Computed values

Q: What does r2SCAN+rVV10 give for monoclinic BaO9Sn3Sr2 (C2, monoclinic)?
A: The computed band gap Eg is 2.35 eV.

Q: What does r²SCAN give for monoclinic KPrSe4Si (P21, monoclinic) (remark: 4f levels left out)?
A: The computed band gap Eg is 2.55 eV.

In the lab, ZnTe0.5S0.5 (alloy) shows a band gap of 2.36 eV.
Q: What does HSE give for monoclinic ordered ZnTe0.5S0.5 (Cm, monoclinic)?
A: The computed band gap Eg is 2.10 eV.

Measurements on Ga0.25Al0.75As (alloy, F-43m) find a band gap of 2.0 eV (300 K, indirect, Schottky barrier photoresponse).
Q: What does DD-r2SCANH with spin-orbit coupling give for cubic ordered Ga0.25Al0.75As (P-43m, cubic)?
A: The computed band gap Eg is 1.99 eV.

Task: estimate the HSE result for trigonal Ge2MgS14Sm6 (P3, trigonal) (remark: 4f levels left out).
Answer: computed band gap Eg 2.90 eV

In experiments on B6Rh8Sr3 (Fmmm), the band gap is 0 eV (a metal, no gap).
Task: estimate the r²SCAN result for orthorhombic B6Rh8Sr3 (Fmmm, orthorhombic).
Answer: computed band gap Eg 0.00 eV

Q: What does HSE06+D3 give for rhombohedral AsCuSiTe (R3m, rhombohedral)?
A: The computed band gap Eg is 0.00 eV.

Task: estimate the HSE result for double perovskite La2LiO6Ta.
Answer: computed band gap Eg 5.63 eV

Measurements on Ta3Ge (A15 (Cr3Si type), Pm-3n) find a band gap of 0 eV (a metal, no gap).
Q: What does r²SCAN give for Ta3Ge (I-4)?
A: The computed band gap Eg is 0.00 eV.

Experimentally, AgGeInSe4 (tetragonal) has a band gap of 1.58 eV.
Q: What does HSE06+D3 give for tetragonal AgGeInSe4 (I-4, tetragonal)?
A: The computed band gap Eg is 1.93 eV.

Q: What does r2SCAN0 give for CuCd2F5 (Cmcm)?
A: The computed band gap Eg is 2.72 eV.

Task: estimate the r²SCAN result for orthorhombic GeSiTi (Fdd2, orthorhombic).
Answer: computed band gap Eg 0.00 eV

Task: estimate the HSE result for cubic O12Sn5Sr3 (Ia-3d, cubic).
Answer: computed band gap Eg 0.00 eV

Task: estimate the G0W0@HSE06 with spin-orbit coupling result for perovskite calcium hafnate (start: HSE06).
Answer: computed band gap Eg 7.23 eV

When AgGaTe2 (I-42d) is measured, the band gap is 1.15 eV.
Task: estimate the HSE result for AgGaTe2 (I-42d).
Answer: computed band gap Eg 1.19 eV

Task: estimate the r²SCAN result for orthorhombic LiNb2Ta (Cmmm, orthorhombic).
Answer: computed band gap Eg 0.00 eV

Q: What does r²SCAN give for orthorhombic Ga2O6Sr3 (Pbcn, orthorhombic)?
A: The computed band gap Eg is 3.09 eV.

Experimentally, Mg2GeO4 (spinel, Fd-3m) has an optical gap of 5.1 eV (film, spectroscopic ellipsometry).
Q: What does DD-RSH-CAM with spin-orbit coupling give for Mg2GeO4 (Fd-3m)?
A: The computed band gap Eg is 7.20 eV.

Measurements on GeTe (R3m) find a band gap of 0.6 eV (distorted rock salt).
Q: What does HSE give for α-germanium telluride?
A: The computed band gap Eg is 0.80 eV.

Q: What does DD-RSH-CAM with spin-orbit coupling give for MgGa2SnN4 (I-42m)?
A: The computed band gap Eg is 2.74 eV.

Q: What does r²SCAN give for orthorhombic PrRe4Si2 (Cmmm, orthorhombic) (remark: 4f levels left out)?
A: The computed band gap Eg is 0.00 eV.

In experiments on RbBe2(BO3)F2 (R32), the optical gap is 8.18 eV (UV absorption edge).
Task: estimate the HSE result for rhombohedral RBBF (R32, rhombohedral).
Answer: computed band gap Eg 8.14 eV

Q: What does HSE give for monoclinic BBrMg2N2 (C2/c, monoclinic)?
A: The computed band gap Eg is 4.62 eV.

Q: What does HSE give for orthorhombic Al5Sb3Te3 (Pmm2, orthorhombic)?
A: The computed band gap Eg is 1.50 eV.